{"compound": "Sr-Ni-Zn-Ga compound Sr2Ni3ZnGa4", "space_group": "#115", "method": "PET-OMat-S (machine-learned potential)", "remark": "without LO-TO splitting", "highest Γ-point phonon frequency [cm⁻¹]": 208}
{"compound": "ordered Cd0.2Hg0.8Te", "space_group": "#82", "experiment": "Cd0.2Hg0.8Te (alloy, F-43m): highest zone-centre phonon 153.7 cm⁻¹ (film, 30 K, far-infrared reflectivity)", "method": "DFT-LDA", "remark": "without LO-TO splitting", "highest Γ-point phonon frequency [cm⁻¹]": 168}
{"compound": "nickel chromium aluminum oxide Ni2CrAl3O8", "space_group": "#166", "method": "PET-OMat-S (machine-learned potential)", "remark": "without LO-TO splitting", "highest Γ-point phonon frequency [cm⁻¹]": 715}
{"compound": "Sc-Co-Ga compound Sc2CoGa", "space_group": "#123", "method": "GGA-PBEsol", "remark": "without LO-TO splitting", "highest Γ-point phonon frequency [cm⁻¹]": 278}
{"compound": "Ba-Cu-Pb compound BaCuPb2", "space_group": "#63", "method": "HSE", "remark": "without LO-TO splitting", "highest Γ-point phonon frequency [cm⁻¹]": 146}
{"compound": "Cs6H4ClF", "space_group": "C2/m", "method": "GGA-PBEsol", "remark": "without LO-TO splitting", "highest Γ-point phonon frequency [cm⁻¹]": 687}
{"compound": "PbCdSeTe", "space_group": "P-4m2", "method": "PET-OMat-S (machine-learned potential)", "remark": "without LO-TO splitting", "highest Γ-point phonon frequency [cm⁻¹]": 150}
{"compound": "Al8AsPS4", "space_group": "Amm2", "method": "MACE-MPA-0 (machine-learned potential)", "remark": "without LO-TO splitting", "highest Γ-point phonon frequency [cm⁻¹]": 400}
{"compound": "rubidium silver iodide RbAg3I6", "space_group": "#65", "method": "PET-MAD-S 1.6 (machine-learned potential)", "remark": "without LO-TO splitting", "highest Γ-point phonon frequency [cm⁻¹]": 152}
{"compound": "Li-Sc-Pd-Ni compound LiScPdNi", "space_group": "#216", "method": "PET-OMat-S (machine-learned potential)", "remark": "without LO-TO splitting", "highest Γ-point phonon frequency [cm⁻¹]": 382}
{"compound": "Mn-Mg-Ga compound Mn2Mg5Ga", "space_group": "#55", "method": "PET-OMat-S (machine-learned potential)", "remark": "without LO-TO splitting", "highest Γ-point phonon frequency [cm⁻¹]": 300}
{"compound": "Ru-Cu-Pd compound RuCu6Pd2", "space_group": "#71", "method": "PET-OMat-S (machine-learned potential)", "remark": "without LO-TO splitting", "highest Γ-point phonon frequency [cm⁻¹]": 231}
{"compound": "zirconium palladium silicide ZrPd2Si3", "space_group": "#139", "method": "MACE-MPA-0 (machine-learned potential)", "remark": "without LO-TO splitting", "highest Γ-point phonon frequency [cm⁻¹]": 436}
{"compound": "P4SO6", "space_group": "P21/c", "system": "at 2 GPa", "method": "r2SCAN+D3(BJ)", "remark": "without LO-TO splitting", "highest Γ-point phonon frequency [cm⁻¹]": 977}
{"compound": "InGa3PAs2Sb", "space_group": "P1", "method": "PET-OMAD-S (machine-learned potential)", "remark": "without LO-TO splitting", "highest Γ-point phonon frequency [cm⁻¹]": 332}
{"compound": "Ti-Ta-W compound TiTaW3", "space_group": "#42", "method": "MACE-MPA-0 (machine-learned potential)", "remark": "without LO-TO splitting", "highest Γ-point phonon frequency [cm⁻¹]": 218}
{"compound": "scandium aluminum nitride Sc6AlN7", "space_group": "#139", "method": "PET-OMat-S (machine-learned potential)", "remark": "without LO-TO splitting", "highest Γ-point phonon frequency [cm⁻¹]": 762}
{"compound": "indium tin chromium chloride InSnCrCl6", "space_group": "#143", "method": "r2SCAN+rVV10", "remark": "without LO-TO splitting", "highest Γ-point phonon frequency [cm⁻¹]": 337}
{"compound": "cerium palladium rhodium boride Ce2PdRh5B2", "space_group": "#139", "method": "MACE-MPA-0 (machine-learned potential)", "remark": "without LO-TO splitting", "highest Γ-point phonon frequency [cm⁻¹]": 563}
{"compound": "S5 Se3 Sn3 V1", "space_group": "#8", "method": "SevenNet-0 (machine-learned potential)", "remark": "without LO-TO splitting", "highest Γ-point phonon frequency [cm⁻¹]": 266}
{"compound": "C3 Mo1 Si2", "space_group": "#36", "method": "PET-OMat-S (machine-learned potential)", "remark": "without LO-TO splitting", "highest Γ-point phonon frequency [cm⁻¹]": 825}
{"compound": "MgHg2Te3", "space_group": "P-3m1", "method": "PET-OMAD-S (machine-learned potential)", "remark": "without LO-TO splitting", "highest Γ-point phonon frequency [cm⁻¹]": 187}
{"compound": "cubic BaTiO3", "space_group": "#221", "experiment": "BaTiO3 (tetragonal perovskite, P4mm): highest zone-centre phonon 520 cm⁻¹ (powder, 300 K, Raman spectroscopy)", "method": "GGA-PBEsol", "remark": "without LO-TO splitting", "highest Γ-point phonon frequency [cm⁻¹]": 467}
{"compound": "C1 Cu1 N2", "space_group": "#194", "method": "GGA-PBEsol", "remark": "without LO-TO splitting", "highest Γ-point phonon frequency [cm⁻¹]": 1943}
{"compound": "ZrCu8", "space_group": "I4/mmm", "method": "EAM (force field)", "remark": "without LO-TO splitting", "highest Γ-point phonon frequency [cm⁻¹]": 262}
{"compound": "CO2", "space_group": "P42/mnm", "experiment": "CO2 (alpha-CO2 (cubic), Pa-3): highest zone-centre phonon 2344 cm⁻¹ (film, 65 K, infrared transmission spectroscopy)", "method": "rVV10", "remark": "without LO-TO splitting", "highest Γ-point phonon frequency [cm⁻¹]": 2274}
{"compound": "PtNi5", "space_group": "P-62m", "method": "EAM (force field)", "remark": "without LO-TO splitting", "highest Γ-point phonon frequency [cm⁻¹]": 304}
{"compound": "lanthanum palladium arsenide LaPdAs", "space_group": "#187", "method": "PET-MAD-S 1.6 (machine-learned potential)", "remark": "without LO-TO splitting", "highest Γ-point phonon frequency [cm⁻¹]": 203}
{"compound": "Ag-Cu compound Ag5Cu3", "space_group": "#10", "method": "PET-OMAD-S (machine-learned potential)", "remark": "without LO-TO splitting", "highest Γ-point phonon frequency [cm⁻¹]": 221}
{"compound": "W-Rh-Ni compound W2RhNi8", "space_group": "#12", "method": "GGA-PBEsol", "remark": "without LO-TO splitting", "highest Γ-point phonon frequency [cm⁻¹]": 281}
{"compound": "lead cadmium tin sulfide PbCd2SnS4", "space_group": "#47", "method": "SevenNet-l3i5 (machine-learned potential)", "remark": "without LO-TO splitting", "highest Γ-point phonon frequency [cm⁻¹]": 257}
{"compound": "Hf-Pd-In compound HfPd2In", "space_group": "#123", "system": "+1.6% biaxial strain parallel to (001)", "method": "r²SCAN", "remark": "without LO-TO splitting", "highest Γ-point phonon frequency [cm⁻¹]": 167}